First-principles data

PET-MAD-S 1.6 (machine-learned potential) predicts that IrGa₂ [#189] has a bulk modulus of 158 GPa.
PBEsol predicts that Ag2ZnSiS2Te2 [Fmm2] has a bulk modulus of 58 GPa.
PBEsol gives Co4AgRuAl4 [P2/m] a bulk modulus of 163 GPa.
AFQMC gives Si a bulk modulus of 101 GPa. Experiment gives it a bulk modulus of 99 GPa (diamond).
PET-MAD-S 1.6+D3(BJ) (machine-learned potential) predicts that K₄InIBr₄ [#87] has a bulk modulus of 16 GPa.
PBEsol predicts that Sc₄PdNi₂Cu [#166] has a bulk modulus of 115 GPa.
PBEsol predicts that SrMgCu2Hg2 [P-3m1] has a bulk modulus of 59 GPa.
PBEsol predicts that In₃AlSb₃As [#25] has a bulk modulus of 48 GPa.
r2SCAN gives GaAl₃N₄ [#8] a bulk modulus of 209 GPa.
PBEsol gives SrAsH [#160] a bulk modulus of 37 GPa.
PET-OMAD-S (machine-learned potential) gives MgSO₄ [#63] (under 2.5 GPa pressure) a bulk modulus of 82 GPa. Experiment gives MgSO4 (Cmcm) a bulk modulus of 64.11 GPa (neutron powder diffraction to 6.4 GPa at room temperature).
HSE06 predicts that La₄SnSe₃ [#139] has a bulk modulus of 65 GPa.